DFT results

DFT (PBE) predicts that an atomically thin sheet of GdLaBr6 has a total magnetic moment per atom of 0.88 μB/atom. DFT (PBE) predicts that an atomically thin sheet of CoCrS2Br2 (under an in-plane biaxial strain of +1%) has a total magnetic moment per atom of 0.50 μB/atom. Experimentally, CaIrO3 (Cmcm) has a saturation moment per atom of 0.008 μB (polycrystal, 5 K, SQUID magnetometry). DFT (PBEsol) gives CaIrO3 (Cmcm) a total magnetic moment per atom of 0.11 μB/atom. DFT-LDA gives MnCoPd3Fe3 (P-4m2) a total magnetic moment per atom of 1.78 μB/atom. revTPSS gives Ag3Co (Imm2) a total magnetic moment per atom of 0.48 μB/atom. DFT (PBEsol) predicts that TaCo7 (P4/mmm) (remark: doubtful) has a total magnetic moment per atom of 1.09 μB/atom. DFT (r2SCAN) predicts that CoZn4O5 (P3m1) has a total magnetic moment per atom of 0.30 μB/atom. DFT (PBE) gives MnCoNi2 (Pmmm) (-1.5% uniaxial strain along [001]) a total magnetic moment per atom of 0.00 μB/atom. DFT-LDA predicts that Cu2Co2AsSb (P4mm) has a total magnetic moment per atom of 0.04 μB/atom. hybrid DFT (HSE06) predicts that Ba2TiRuO6 (P4/mmm) has a total magnetic moment per atom of 0.20 μB/atom. SCAN gives RbCoF3 (Pm-3m) a total magnetic moment per atom of 0.00 μB/atom. When FeNi (alloy, Fm-3m) is measured, the saturation moment per atom is 1.64 μB (magnetic induction). PW91 gives FeNi (R-3m) a total magnetic moment per atom of 1.60 μB/atom.